Calculated properties

We ran vdW-DF-cx on Ni2PI (space group P-6m2) and found that its volume is 16.8 Å³/atom. We ran DFT (PBE) on tetragonal ReMoO6 (space group No. 99) and found that its volume is 13.8 Å³/atom. We ran DFT (LDA) on tetragonal Hg6ZnS7 (space group No. 119) (P = 1 GPa) and found that its volume is 23.5 Å³/atom. We ran PET-OMAD-S (machine-learned potential) on tetragonal Ba2ZrTiO6 (space group No. 123) (+1.2% uniaxial strain parallel to [100]) and found that its volume is 13.7 Å³/atom. We ran PET-OMAD-S (machine-learned potential) on trigonal NbWC (space group No. 156) and found that its volume is 13.0 Å³/atom. We ran DFT (PBE) on rhombohedral Hf2Zr2NbN5 (space group No. 160) ((0001) biaxial strain, ε = -1.5%) and found that its volume is 11.5 Å³/atom. When orthorhombic MgZnCu (space group No. 74) is calculated with SevenNet-l3i5 (machine-learned potential), the volume is 15.4 Å³/atom. We ran DFT (PBEsol) on cubic ErGa3 (space group No. 221) and found that its volume is 18.0 Å³/atom. In experiments on ErGa3 (Pm-3m), the volume is 18.67 Å³/atom (diffraction). We ran PET-MAD-S 1.6 (machine-learned potential) on tetragonal cupric oxide (space group No. 131) (-2% uniaxial strain parallel to [110]) and found that its volume is 10.7 Å³/atom. When unstrained CuO (C2/c) is measured, the volume is 10.13 Å³/atom (diffraction). When NiO (space group P4/nmm) is calculated with rev-vdW-DF2, the volume is 10.4 Å³/atom. Experimentally, NiO (Fm-3m) has a volume of 9.12 Å³/atom (diffraction). When 2H-WSSe (space group P63mc) is calculated with PBE+D3(BJ), the volume is 18.6 Å³/atom. We ran PET-MAD-S 1.6 (machine-learned potential) on W3MoO12 (space group P4) (-1.2% biaxial strain in the (100) plane) and found that its volume is 13.4 Å³/atom. When Nb2SSe3 (space group P3m1) is calculated with optB88-vdW, the volume is 22.0 Å³/atom. We ran MACE-MPA-0 (machine-learned potential) on monoclinic NiAg2Hg (space group No. 12) ((100) biaxial strain, ε = +0.8%) and found that its volume is 17.2 Å³/atom. When BaMn2Sb2 (space group I4/mmm) (+1.2% uniaxial strain along [110]) is calculated with MACE-MPA-0 (machine-learned potential) (remark: not the ground state), the volume is 26.3 Å³/atom. When D022 Ni3Ta is calculated with DFT (PBEsol), the volume is 11.9 Å³/atom. In experiments on Ni3Ta (I4/mmm), the volume is 12.26 Å³/atom (diffraction). We ran DFT (LDA) on tetragonal MnFeSe2 (space group No. 115) ((001) biaxial strain, ε = -1.2%) (remark: doubtful) and found that its volume is 16.9 Å³/atom. We ran DFT (PBE) on fluorite ceria and found that its volume is 13.7 Å³/atom. In the lab, it shows a volume of 13.19 Å³/atom (295 K, diffraction). When hexagonal Ti4InAlC2 (space group No. 187) ((0001) biaxial strain, ε = -1.5%) is calculated with PET-OMAD-S (machine-learned potential), the volume is 13.8 Å³/atom. We ran DFT (r2SCAN) on tetragonal tin selenide (space group No. 131) and found that its volume is 30.2 Å³/atom. When SnSe (Fm-3m) is measured, the volume is 27.27 Å³/atom (diffraction). We ran DFT (PBE) on wurtzite aluminum antimonide ((11-20) biaxial strain, ε = +0.5%) and found that its volume is 30.5 Å³/atom. Measurements on unstrained AlSb (F-43m) find a volume of 28.86 Å³/atom (diffraction). We ran DFT (PBEsol) on rhombohedral In2CTe (space group No. 160) ((0001) biaxial strain, ε = -2%) and found that its volume is 23.5 Å³/atom. We ran DFT (PBEsol) on rhombohedral copper gallium oxide (space group No. 160) (+2.25% uniaxial strain parallel to [11-20]) and found that its volume is 11.9 Å³/atom. When unstrained CuGaO2 (R-3m) is measured, the volume is 11.32 Å³/atom (diffraction). When monoclinic Ge9Si7 (space group No. 6) is calculated with WC, the volume is 21.9 Å³/atom. When hexagonal NbMoS4 (space group No. 187) is calculated with rev-vdW-DF2, the volume is 18.5 Å³/atom. When tetragonal Ga2AlNAs2 (space group No. 119) is calculated with DFT (PBE), the volume is 19.1 Å³/atom. When Zn3B2Ge3C2 (space group P-6m2) is calculated with SCAN, the volume is 12.8 Å³/atom. We ran GFN1-xTB (tight binding) on Co3Ni2Si10 (space group C2/m) and found that its volume is 14.1 Å³/atom. We ran PET-OMAD-S (machine-learned potential) on trigonal SnGe3 (space group No. 156) (+2.4% uniaxial strain parallel to [0001]) and found that its volume is 26.0 Å³/atom. We ran DFT (PBEsol) on monoclinic CuZr (space group No. 8) and found that its volume is 16.9 Å³/atom. When rhombohedral Cd2SeTe (space group No. 160) is calculated with RPBE, the volume is 34.1 Å³/atom. We ran DFT (r2SCAN) on cubic ZnCd3O4 (space group No. 215) (+2.25% uniaxial strain parallel to [001]) and found that its volume is 15.2 Å³/atom.